Calculated properties

Task: estimate the HSE06 result for ordered Zr0.5Ti0.5O2 [No. 13] (+2% biaxial strain in the (010) plane) (remark: doubtful: the step to a band edge, which was taken from another method's bands, may not hold here).
Answer: computed band gap 4.42 eV
Experiment gives unstrained Zr0.5Ti0.5O2 (alloy, Pbcn) a band gap of 3.65 eV (diffuse reflectance at room temperature).

Task: estimate the LDA result for Pt4PdNi3Si8 [No. 6] (-0.8% biaxial strain in the (001) plane).
Answer: volume 13.4 Å³ per atom

Q: What does BKS (force field) give for cristobalite SiO2 [No. 92]?
A: The volume is 13.2 Å³ per atom.
Experiment gives it a volume of 14.40 Å³/atom (338 K, diffraction).

Task: estimate the PBE result for InGaAlN3 [No. 8].
Answer: volume 12.7 Å³ per atom

Q: What does PBE give for ZrHfNbN3 [Imm2] (on the lattice of ZrTiNbN3)?
A: The density of states within about 0.2 eV of the Fermi level is 0.306 states/eV per atom.

Task: estimate the PET-OMat-S (machine-learned potential) result for Ba2FeNiO6 [P4/mmm].
Answer: shear modulus (Hill average) 57.11 GPa, Young's modulus (Hill average) 144.7 GPa, elastic constant C11 181.6 GPa, elastic constant C12 74.40 GPa, elastic constant C13 69.20 GPa and elastic constant C33 147.9 GPa

Task: estimate the PBE result for Li3CuF6 [P21/c].
Answer: volume 10.0 Å³ per atom

Task: estimate the r2SCAN result for KCdFeF6 [No. 74].
Answer: largest spin moment on one atom 4.260 μB

Task: estimate the PBEsol result for ZrTa7C8 [No. 139] (-2.4% biaxial strain in the (001) plane).
Answer: lattice constant a 4.365 Å, lattice constant c 18.00 Å, density 14.08 g/cm³, mean distance to the nearest neighbour 2.182 Å, shortest distance from Ta to its first shell of neighbours 2.182 Å and longest distance from Ta to its first shell of neighbours 2.267 Å

Q: What does PBEsol give for ordered Ga0.5Al1.5O3 [No. 146] (+2% uniaxial strain along [0001])?
A: The energy relative to the unstrained cell is 3.970 meV/atom and the uniaxial stress, positive in tension is 7.465 GPa.

Q: What does PET-OMat-S (machine-learned potential) give for MgZnPI [No. 156] (+0.8% biaxial strain in the (0001) plane)?
A: The volume is 29.7 Å³ per atom.

Task: estimate the rSCAN result for zinc-blende GeC [F-43m] (remark: doubtful: it includes the strain energy of another functional's geometry).
Answer: energy of formation 0.32 eV per atom

Q: What does PET-MAD-S 1.6 (machine-learned potential) give for Ge5SSe2Te2 [No. 44]?
A: The energy of formation is -0.08 eV per atom.

Task: estimate the LDA result for beta-Sn.
Answer: density of states within about 0.2 eV of the Fermi level 0.510 states/eV per atom and mean Fermi velocity 12.27 10⁵ m/s

Q: What does PBE give for ordered GeS0.5Se0.5 [No. 166] (at 0.5 GPa)?
A: The computed band gap is 0.00 eV.
In experiments on GeS0.5Se0.5 (alloy, Pnma) at ambient pressure, the band gap is 1.38 eV (polarised absorption and photoreflectance).

Q: What does HSE06@PBE give for BaTeF6 [No. 43]?
A: The computed smallest direct gap is 7.171 eV.

Task: estimate the r2SCAN result for wurtzite GaSb [No. 186] (-2% biaxial strain in the (10-10) plane).
Answer: volume 28.0 Å³ per atom

Task: estimate the rev-vdW-DF2 result for NbMoSe2Te2 [No. 187] (+1% biaxial strain in the (0001) plane).
Answer: volume 23.7 Å³ per atom

Q: What does r2SCAN+SOC give for HfTi5N6 [No. 162]?
A: The density of states within about 0.4 eV of the Fermi level is 0.422 states/eV per atom.

Task: estimate the r2SCAN result for a 2D form of TiSTe (+2% biaxial strain in its plane).
Answer: lowest optical phonon at the zone centre (negative if imaginary) 116.6 cm⁻¹

Q: What does PBEsol give for B2NP [No. 160] (+1.6% biaxial strain in the (11-20) plane, other dimensions held)?
A: The lowest optical phonon at the zone centre (negative if imaginary) is 292.7 cm⁻¹.

Q: What does SCAN give for Pt3Hg [Pm-3m] (+0.8% biaxial strain in the (111) plane)?
A: The volume is 16.0 Å³ per atom.

Q: What does PBEsol give for Li2CdZnP2 [No. 160] (+2% biaxial strain in the (0001) plane, other dimensions held) (remark: without LO-TO splitting)?
A: The top optical phonon is 381 cm⁻¹.

Task: estimate the MACE-MPA-0+D3(BJ) (machine-learned potential) result for K2HgTiTe4 [No. 121] (-4.5% biaxial strain in the (001) plane).
Answer: lowest optical phonon at the zone centre (negative if imaginary) 22.40 cm⁻¹